Computed values

Compound, Symmetry, Case, Method, Result, experiment
enargite-type copper selenophosphate, -, -, HSE06, calculated band gap E_g 1.1 eV, band gap 1.35 eV (optical band gap)
alpha-tellurium dioxide, P4₁2₁2, -, HSE06, calculated E_g^dir 4.21 eV, "smallest direct gap 3.79 eV (alpha-TeO2 (paratellurite), powder, diffuse reflectance spectroscopy)"
FeMn₂Ge, P4/mmm, -, r²SCAN, volume 13 Å3/atom, -
Na₃Sb₃O₈, P3̄, -, r²SCAN, crystallographic density D_x 4.32 g/cm³; signed distance to the hull of all other phases (positive above) 298 meV/atom; cohesive energy per atom 3.84 eV atom⁻¹, -
Rb2MnGeCl6, Fm-3m, -, HSE06, calculated band gap E_g 3.6 eV, -
ScBN₂, I4̄2d, -, r²SCAN, net spin moment 0.0 μ_B/atom, -
NpNiSi2, Cmcm, -, r²SCAN, calculated band gap E_g 0.0 eV, "band gap 0 eV (a metal, no gap)"
Si₃N₂H₃Cl₇, Cm, -, r²SCAN+D4, volume 23 Å3/atom, -
VSbO3, R-3, -, r²SCAN+rVV10, crystallographic density D_x 5.00 g/cm³; signed distance to the hull of all other phases (positive above) 35 meV/atom; cohesive energy per atom 5.32 eV atom⁻¹, -
Ba₃Sn₂O₉H₄, C2, -, r²SCAN+rVV10, crystallographic density D_x 6.14 g/cm³; signed distance to the hull of all other phases (positive above) 24 meV/atom; cohesive energy per atom 4.83 eV atom⁻¹, -
NiCaO₂, Fd3̄m, -, r²SCAN+U, net spin moment 0.5 μ_B/atom, -
VTlCs₂F₆, Fm3̄m, -, r²SCAN+U, crystallographic density D_x 5.36 g/cm³; signed distance to the hull of all other phases (positive above) -7 meV/atom, "density 5.38 g/cm³ (elpasolite, powder)"
RhRu₃Sr₂Si₄, C222, -, r²SCAN, formation enthalpy -0.8 eV atom⁻¹, -
β-calcium nitride, -, "gap: G0W0, wavelength: 589, thickness: 500", r²SCAN, calculated Kane energy at the minimum direct band gap 2.70 eV, -
β-sodium tetrahydroborate, P4₂/nmc, -, HSE06, calculated E_g^dir 7.64 eV, -
MgAl2Ge2, P-3m1, -, r²SCAN, shear modulus 39.9 GPa; Young's modulus of elasticity 100 GPa, -